{"formula": "alpha-germanium telluride", "sg": "R3m, #160", "case": "+3% (0001) biaxial strain", "xc": "WC", "calculated Eg (direct) [eV]": 0.562}
{"formula": "tungsten trisulfide (WS₃)", "sg": "Imma, #74", "case": "+2% (010) biaxial strain", "xc": "GFN1-xTB (tight binding)", "atomic volume [Å^3/atom]": 20.0}
{"formula": "gallium arsenide (GaAs)", "case": "isolated sheet", "xc": "PBE+D3(BJ)", "remark": "doubtful", "density of states within about 0.2 eV of the Fermi energy [states/eV per atom]": 0.104}
{"formula": "sudburyite (palladium antimonide)", "sg": "P6₃/mmc, #194", "case": "with the lattice vectors of TiSb", "xc": "DFT-PBE", "density of states within about 0.2 eV of the Fermi energy [states/eV per atom]": 0.474, "⟨vF⟩ [10⁵ m/s]": 8.114}
{"formula": "Ti3MoIrCu5", "sg": "Amm2", "case": "at 8 GPa", "xc": "DFT (LDA)", "density of states within about 0.2 eV of the Fermi energy [states/eV per atom]": 0.729}
{"formula": "WMoS2Se2", "sg": "P3m1", "expt.": "WMoS2Se2 (alloy, P63/mmc): optical gap 1.74 eV (nanostructure, UV-Vis absorbance)", "xc": "r2SCAN+D3(BJ)", "calculated Eg (direct) [eV]": 1.482}
{"formula": "VSbO₂Se₂", "sg": "Cmmm, #65", "xc": "DFT-PBEsol", "maximum site-projected spin moment [μB]": 0.233}
{"formula": "nickel monosilicide (NiSi)", "sg": "P6₃/mmc, #194", "xc": "DFT-PBE", "remark": "doubtful: it includes the strain energy of another functional's geometry", "total-energy difference E − E_Pnma [meV per atom]": 481.2}